Simulation summary

MgZrNi2Sb2 (R3m, rhombohedral) by DFT-LDA -> average volume per atom 18 A^3/atom
Cd5S3SeTe (R3m, rhombohedral), P = 4 GPa by DFT (PBEsol) -> electronic density of states near the Fermi level (within about 0.2 eV) 0.143 states/eV per atom
RbCd2Zn2As3 (P-4m2, tetragonal) by DFT (PBEsol) -> computed E_g^dir 0.215 eV
kesterite-type CZTS by SG4 -> computed E_g^dir 0.177 eV
aluminum monoselenide (I4/mmm, tetragonal) by PET-OMat-S (machine-learned potential) -> ΔE_f -0.5 eV/atom
ZrTi2MoN4 (R3m) by DFT (PBEsol) -> ΔE_f -1.5 eV/atom
ZrNbMo2Si2 (Pmn21, orthorhombic) by r2SCAN meta-GGA -> electronic density of states near the Fermi level (within about 0.4 eV) 0.560 states/eV per atom, G_Hill 110.3 GPa, Hill Young's modulus E_H 280.6 GPa, ν (Hill average) 0.272, longitudinal acoustic velocity (polycrystalline average) 6.893 km/s, transverse sound velocity v_t of the polycrystalline aggregate 3.859 km/s
WGa12 (Im-3, cubic) by DFT-LDA -> computed E_gap 0.0 eV
In3GaNAs3 (R3m, rhombohedral) by DFT (PBEsol) -> electronic density of states near the Fermi level (within about 0.2 eV) 0.135 states/eV per atom
Nb2CoAl4 (Cm, monoclinic), ferromagnetic order by r²SCAN+rVV10 -> electronic density of states near the Fermi level (within about 0.4 eV) 0.415 states/eV per atom, spin polarization near E_F -12.06 %, max. atomic spin moment m_s 1.497 μ_B
PdCo2B (Cmcm, orthorhombic) by DFT (PBEsol) -> electronic density of states near the Fermi level (within about 0.2 eV) 0.828 states/eV per atom, spin polarization near E_F -43.23 %, max. atomic spin moment m_s 1.155 μ_B
CsRbAg6Te4 (C2/m, monoclinic), +1.6% [001] uniaxial strain, lateral dimensions fixed by DFT (PBEsol) -> m_e* 0.66 m_e
BaCaHf2O6 (P4/mmm, tetragonal) by evGW0@r²SCAN -> computed E_g^dir 5.899 eV
UNi2Si2 (P4/nmm, tetragonal) by DFT (PBEsol) -> bulk modulus B_0 178 GPa
MnRh2Cd4 (P4/mmm, tetragonal) by r²SCAN+rVV10 -> average volume per atom 18 A^3/atom
V2MoAl (P42/mmc, tetragonal) by r2SCAN meta-GGA -> a 4.809 Å, unit cell dimension c 4.920 Å, crystallographic density D_x 6.563 g/cm3, average distance from each atom to its closest neighbor 2.483 Å
β-lead dioxide (P42/mnm, tetragonal), +4.5% [001]/[110] shear strain by DFT (PBEsol) -> computed E_gap 0.0 eV; vs observed: unstrained PbO2 (β, P42/mnm): optical gap 1.7 eV
In4B3P7 (Imm2, orthorhombic), P = 6 GPa by DFT (PBEsol) -> computed E_g^dir 0.239 eV
Bi8Te3 (R-3m, rhombohedral), P = 8 GPa by PET-OMAD-S (machine-learned potential) -> average volume per atom 29 A^3/atom
PdNb2Te6 (C2/m, monoclinic) by r²SCAN+rVV10 -> shortest bond length from Pd to its first coordination sphere 2.622 Å, distance from palladium to the furthest atom in its first coordination sphere 2.640 Å
InAlSb2 (R3m, rhombohedral), (0001) biaxial strain, ε = +1% by PET-OMAD-S (machine-learned potential) -> wavenumber of the lowest-lying optical phonon at the Brillouin zone centre (negative if imaginary) 45.08 cm⁻¹
Ge5STe4 (Imm2, orthorhombic) by B3LYP -> computed E_gap 1.0 eV
Zn2HgS2Te (Imm2) by HSE06 hybrid DFT -> computed E_g^dir 1.108 eV
CuCoSnSe4 (Imma, orthorhombic), (001) biaxial strain, ε = +1% by HSE06 hybrid DFT -> computed E_gap 0.8 eV
MgNi6As4 (P-6m2, hexagonal) by PET-OMat-S (machine-learned potential) -> c44 25.87 GPa, ν (Hill average) 0.388, longitudinal acoustic velocity (polycrystalline average) 4.913 km/s, transverse sound velocity v_t of the polycrystalline aggregate 2.100 km/s, Debye temperature from elastic constants 295.5 K
Ag2Cu2AlInGa2Se4Te4 (C2), +2% biaxial strain in the (100) plane by GLLB-SC -> computed E_g^dir 0.845 eV
In4GaN5 (I4/m, tetragonal) by MACE-MPA-0 (machine-learned potential) -> bulk modulus B_0 175 GPa
TaMo6Cr (Cmmm, orthorhombic) by r2SCAN meta-GGA -> electronic density of states near the Fermi level (within about 0.2 eV) 0.552 states/eV per atom, G_Hill 115.8 GPa, Hill Young's modulus E_H 302.5 GPa, ν (Hill average) 0.306, longitudinal acoustic velocity (polycrystalline average) 6.173 km/s, transverse sound velocity v_t of the polycrystalline aggregate 3.263 km/s
Ba2BiH (P4/nmm, tetragonal) by r2SCAN meta-GGA -> average volume per atom 33 A^3/atom
ScRhSi (Pnma) by rVV10 -> electronic density of states near the Fermi level (within about 0.4 eV) 0.498 states/eV per atom
molybdenum trifluoride (Pm-3m, cubic) by AM05 -> average volume per atom 17 A^3/atom; vs observed: volume 14.81 Å³/atom (diffraction)
Sc2Ga3 (Immm, orthorhombic), (100) biaxial strain, ε = +1% by r2SCAN meta-GGA -> distance from gallium to the furthest atom in its first coordination sphere 2.538 Å, lattice strain Δd/d_0 of the (100) planes -0.665 %